First-principles data

When BaSr2ZnSi2O8 (space group P-3m1) is calculated with MACE-MPA-0 (machine-learned potential), the bulk modulus is 103 GPa. We ran r²SCAN on In2MoTi3 (space group P4/mmm) and found that its enthalpy of formation is -0.28 eV/atom. When β-ZrSi (space group Cmcm) is calculated with HSE, the cell volume per atom is 17.4 Å3/atom. When it is measured, the volume is 17.49 Å³/atom (diffraction). When HgNa2Cl3I (space group P1) (on the lattice of Ag2HgCl3I) is calculated with DD-r²SCANH, the calculated band gap is 5.09 eV.